Calculations on orthorhombic Ge₂Sc₇Te₂ [Imm2] (uniaxial strain ∥ [001]: +1.5%) with r2SCAN yield a V/N of 22.6 A^3/atom.

Calculations on 6R-tantalum(IV) selenide (at p = 3 GPa) with HSE06+D3(BJ) yield a calculated VBM–CBM gap of 0.00 eV. When TaSe2 (P63/mmc) at ambient pressure is measured, the band gap is 0 eV (a metal, no gap).

Calculations on orthorhombic CdHg₃STe₃ [Amm2] with r2SCAN yield a V/N of 33.0 A^3/atom.

Calculations on orthorhombic zinc tetraborate [Cmcm] with HSE06 yield a calculated VBM–CBM gap of 7.60 eV.

Calculations on orthorhombic Cu₂O₅Sr₂ [Pbam] (uniaxial strain ∥ [001]: -2%) with PBEsol yield a V/N of 12.0 A^3/atom.

With HSEsol+SOC, we obtain for tetragonal Au₂Ga₂Sr [P4/nmm] (at p = 3 GPa) a calculated VBM–CBM gap of 0.00 eV.

With HSE06, we obtain for trigonal Ni₄PtRh₅ [P3m1] (uniaxial strain ∥ [0001]: -2.4%) (remark: doubtful) a uniaxial stress (tension positive) of -6.602 GPa.

With PBEsol, we obtain for SrAg2GeS3Se [P21] (remark: doubtful: the gap is so narrow that the bands may be inverted) a conduction-band effective mass of 0.24 m0.

With LAK, we obtain for orthorhombic Mg₂PdSr [Cmcm] (at the lattice parameters of SrMg₂Cu) (remark: doubtful: the k-mesh, or the interpolation on it, may be too coarse) an electronic DOS in a window of about ±0.2 eV centered on the Fermi energy of 0.621 states/eV per atom.

With HSE06+D3, we obtain for La2GeBr2 [R-3m] a density ρ of 4.996 g cm⁻³, an avg. NN distance rNN of 3.071 Å, a lattice parameter along the a axis of 4.406 Å, a c of 30.27 Å and a ⟨dNN⟩ (Ge site, 6-fold coordination) of 3.058 Å.

With r²SCAN+D3(BJ), we obtain for monoclinic Hf₃SeTe₂ [C2/m] (remark: doubtful: two programs disagree under rev-vdW-DF2) a c of 7.074 Å.

With rVV10, we obtain for triclinic C₁₈H₁₀Cl₂ [P1̄] (at p = 6 GPa) (remark: doubtful: the cell isn't fully relaxed) a lowest q = 0 optical phonon frequency ν_opt (minus sign if imaginary) of 33.18 1/cm.

Calculations on C12H12N2Te2 [P-1] (at 1 GPa) with PET-OMAD-S+D3(BJ) (machine-learned potential) yield a V/N of 9.9 A^3/atom. Experiment gives C12H12N2Te2 (P-1) at ambient pressure a volume of 11.63 Å³/atom (93 K, diffraction).

Calculations on Pb2CdSnS4 [P4/mmm] with r2SCAN yield a configurational energy (P4mm ordering taken as zero) of 14.60 meV per atom.

Calculations on tetragonal AgAl₂InTe₄ [I4̄] with r2SCAN (remark: doubtful: it relaxed to a cell whose proportions differ from the given one's by over 8%) yield an enthalpy of formation of -0.34 eV per atom.

With LDA, we obtain for Co8Mn3FeGa4 [Pm-3m] an electronic DOS in a window of about ±0.4 eV centered on the Fermi energy of 0.684 states/eV per atom, a spin polarization near EF of 42.01 % and a largest atomic spin magnetic moment of 2.600 Bohr magnetons.

Calculations on monoclinic HfSSe₂TaTe [C2/m] with rev-vdW-DF2 yield an electronic DOS in a window of about ±0.4 eV centered on the Fermi energy of 0.408 states/eV per atom.

With PBEsol, we obtain for orthorhombic IrSiTi [Pnma] (at p = 5 GPa) an electronic DOS in a window of about ±0.4 eV centered on the Fermi energy of 0.629 states/eV per atom.

With PBEsol, we obtain for orthorhombic Co₆Si₅Ti [Cmmm] (at p = 6 GPa) a V/N of 10.5 A^3/atom.

Calculations on tetragonal FeGa₂MnNi₄ [P4/mmm] with LDA yield an electronic DOS in a window of about ±0.2 eV centered on the Fermi energy of 0.764 states/eV per atom, a spin polarization near EF of -51.27 %, a Hill shear modulus of 76.41 GPa, a Hill-averaged Young's modulus of 204.3 GPa, a second-order elastic constant C11 of 272.9 GPa and a second-order elastic constant C12 of 155.6 GPa.

With r2SCAN, we obtain for monoclinic Al₃Zn₇ [C2/m] a calculated VBM–CBM gap of 0.00 eV.

Calculations on orthorhombic Ba₆HfO₁₄Zr₃ [Amm2] with M06 yield a calculated VBM–CBM gap of 5.62 eV.

Calculations on Si3Sb4 [P-43m] with PET-OMat-S (machine-learned potential) (remark: without LO-TO splitting) yield a highest phonon wavenumber at q = 0 (without LO–TO splitting) of 348 1/cm.

With PBEsol, we obtain for tetragonal AuFeY₂ [P4/mmm] a calculated VBM–CBM gap of 0.00 eV.

Calculations on La2C2As4ClF [Pm] with HSE06 yield a density ρ of 4.293 g cm⁻³, an avg. NN distance rNN of 2.102 Å, a lattice parameter along the a axis of 6.207 Å, a length of lattice vector b of 5.066 Å, a c of 8.093 Å and a ∠(a, c) of the conventional cell of 94.38 °.

With MACE-MPA-0 (machine-learned potential), we obtain for tetragonal Au₃Mn₂ [I4/mmm] ((001) plane strained biaxially by +1%) a V/N of 17.2 A^3/atom.

With HSE06+D3(BJ), we obtain for trigonal C₆H₁₀O₃ [P3₂] a V/N of 8.6 A^3/atom. As measured, C6H10O3 (P32) has a volume of 8.81 Å³/atom (180 K, diffraction).

With AM05, we obtain for orthorhombic AgAl₂Au₆ [Fmmm] a calculated VBM–CBM gap of 0.00 eV.

With r2SCAN, we obtain for tetragonal CrTaW [P4̄m2] a V/N of 15.5 A^3/atom.

With PBEsol, we obtain for tetragonal Br₄CuGa [I4̄] a conduction-band effective mass of 0.39 m0.

With BLYP, we obtain for monoclinic NbSi₄Ti [C2/m] ((001) plane strained biaxially by +1.5%) an electronic DOS in a window of about ±0.4 eV centered on the Fermi energy of 0.429 states/eV per atom.

Calculations on trigonal MnS₂Se₂W [P3̄m1] with HSE06 yield a magnetic moment per atom of 0.53 μB per atom.